crystal; space group; system; theory; volume [Å³/atom]; measured
Sr2H4SeS3; Cm; -3% uniaxial strain along [001]; HSE06+D3(BJ); 21; -
B11 TiAu; P4/nmm; +1.6% [001] uniaxial strain; rMS-RPBEl; 17; unstrained TiAu (Pm-3m): volume = 17.23 Å³/atom (diffraction)
stannite copper cadmium germanium selenide; I-42m; under biaxial strain of -1.2% in the (001) plane; DFT-LDA; 22; -
VW2N3; Cm; -; PET-MAD-S 1.6 (machine-learned potential); 10; -
CsSrCO3F; P-6m2; +1.5% biaxial strain in the (11-20) plane; r²SCAN; 18; -
RbKAuBi; Ama2; -; mBEEF; 39; -
Al3P2Sb; P-4m2; -; r2SCAN0; 23; -
D022 MoNi3; I4/mmm; -; WC; 11; MoNi3 (Pmmn): volume = 11.90 Å³/atom (diffraction)
MgMo2O4; Fd-3m; at 6 GPa; BLYP; 11; -
PdP2S6; Pmna; -; r2SCANh; 23; -
La2AgGa3; Cm; -; GGA-PBEsol; 22; -
K2YTlI6; R3; -; PET-OMAD-S (machine-learned potential); 45; -
Sc8Si5C; I-4; -; HSE; 19; -
ordered Sc0.5In0.25Ga0.25N; Cmmm; -; r²SCAN; 11; -
Cu2AlBSe4; I-4; +3% [001] uniaxial strain; HSE; 20; -
BaCaOSe; P63mc; -; HSE; 28; -
FePtAl2; P4/mmm; -; r²SCAN; 13; -
Li6PN; P-3m1; periodic 2/2 multilayer; PET-OMat-S+D3(BJ) (machine-learned potential); 11; -
Pb2CdSSe2; P-3m1; -; r2SCAN+rVV10; 26; -
SrNi3Si2; P6/mmm; -; revTPSS; 14; -
TiMo2TaSi4; Pmm2; -; PET-OMat-S (machine-learned potential); 15; -
ordered In0.5Ga0.5N; P3m1; -3% [0001] uniaxial strain; r2SCANh; 13; -
CaIr2SiGe; I4mm; -; HSE; 17; -
Ru3Ir; Pmm2; -; MS2; 14; -